Ag2PdCl4 (Cmce): calculated and measured properties

Volume
- calculated, DFT (PBE): 24.86 Å³/atom
- calculated, r2SCAN meta-GGA: 23.61 Å³/atom
- calculated, r2SCAN+rVV10: 22.83 Å³/atom
- calculated, HSE06 hybrid DFT: 24.7 Å³/atom
- measured: 23.43 Å³/atom (diffraction)